crystal & space group & case & method & calculated minimum direct energy gap [eV] & experimental value \\
\hline
Ta2O5 & C2/m & biaxially strained by +2% in the (100) plane & optB86b-vdW & 3.284 & unstrained Ta2O5 (Amm2): band gap 4.0 eV (powder, diffuse reflectance) \\
Al3PAs2 & Imm2 & - & HSE06+D4 & 2.257 & - \\
4H-SiC & P63mc & +2% biaxial strain in the (11-20) plane, other dimensions held & GFN1-xTB (tight binding) & 3.037 & unstrained SiC (3C, F-43m): smallest direct gap 6.0 eV (298 K) \\
GaBNP & P3m1 & P = 5 GPa & GW (G₀W₀@PBE) & 1.479 & - \\